DFT results

Ni2P in P-62m / DFT (LDA) / spin moment of Ni 0.00 μB
nickelphosphide (trinickel phosphide) / vdW-DF3-opt2 / spin moment of Ni 0.00 μB
nickel phosphorus trisulfide in C2/m / BEEF-vdW / spin moment of Ni 1.23 μB [experiment: ordered moment 1.05 μB (monoclinic layered honeycomb, for Ni, quoted from earlier experiment)]
cubic nickel diselenide / optB86b-vdW / spin moment of Ni 0.00 μB
trinickel disulfide in R32 / DFT (LDA) / spin moment of Ni 0.00 μB
rutile NiF2 in P42/mnm / RPBE / spin moment of Ni 1.64 μB [experiment: ordered moment 2 μB (tetragonal, for Ni, 23 K)]
CdCl2-type nickel(II) chloride / HSEsol / spin moment of Ni 1.65 μB [experiment: ordered moment 2.11 μB (for Ni)]
ilmenite nickel(II) titanate / r2SCAN+D3 / spin moment of Ni 1.62 μB [experiment: ordered moment 2.25 μB (for Ni)]
wolframite nickel tungstate / rVV10 / spin moment of Ni 1.51 μB [experiment: ordered moment 2.25 μB (for Ni, by neutron diffraction, on a single crystal)]
Ni2SiO4 in Fd-3m / DFT-PBE / spin moment of Ni 1.56 μB [experiment: Ni2SiO4 (Pnma): ordered moment 2.03 μB (for Ni, 2 K, neutron powder diffraction)]
barium nickel tantalate in P-3m1 / r2SCANh / spin moment of Ni 1.74 μB
barium nickel fluoride in Cmc21 / revPBE / spin moment of Ni 1.61 μB [experiment: ordered moment 2 μB (for Ni, approximate, moments along b)]